The (11-20) surface of CdHgTe2 (space group R3m) (4.7 Å film) was studied in r2SCAN meta-GGA, where its ionization potential equals 5.41 eV. trigonal Pt2Al3 (space group P-3m1) was studied in r2SCAN+D3(BJ)-ATM, where its DOS within ~0.2 eV of EF equals 0.163 states/eV per atom. hcp Li was studied in rSCAN, where its DOS within ~0.2 eV of EF equals 0.462 states/eV per atom and its Fermi-surface average of vF equals 8.329 10⁵ m/s. Cd substituting for Au in SrAuSi3 (space group I4mm) (under +0.75% of biaxial strain in the (001) plane (on the ordered crystal's own axes), 1 in 9) was studied in DFT (PBEsol), where its substitution energy E_sub equals 1.44 eV. Within optB88-vdW, HfSnO4 (space group Cmmm) is found to have a cell volume per atom of 12.6 Å³/atom. The (100) surface of PtNiSi2 (space group Pmn21) (3.5 Å film) was studied in DFT (PBE), where its DOS within ~0.2 eV of EF equals 0.608 states/eV per atom. Within r2SCAN meta-GGA, trigonal Zn3S2Se (space group P3m1) is found to have a calculated widest gap in the density of states around EF of 2.029 eV and a calculated energy separation between the highest filled and lowest empty states of 2.029 eV. The (010) surface plane of monoclinic InAlGa2S6 (space group Cm) (7.4-Å-thick slab) was studied in DFT (PBEsol), where its ionization potential equals 5.38 eV. A sheet of Ti3ZrSe7Te was studied in DFT (PBE), where its DOS within ~0.4 eV of EF equals 0.294 states/eV per atom. When Mg0.25Zn0.75O (alloy, wurtzite, P63mc) is measured, the band gap is 3.8 eV (film, 300 K, optical absorption). Al substituting for Zn (site 2 of 3) in MgZn3O4 (space group Pm) (16.7% Al) was studied in vdW-DF-cx, where its calculated widest gap in the density of states around EF equals 1.315 eV and its calculated energy separation between the highest filled and lowest empty states equals 0.000 eV. Tin at the germanium position in orthorhombic Ti3VSi2Ge2 (space group Pmmm) (1 out of 8) was studied in DFT (PBE), where its DOS within ~0.4 eV of EF equals 0.700 states/eV per atom. cubic Hg4Te3Se (space group P-43m) was studied in r2SCAN meta-GGA, where its lattice constant a equals 6.484 Å.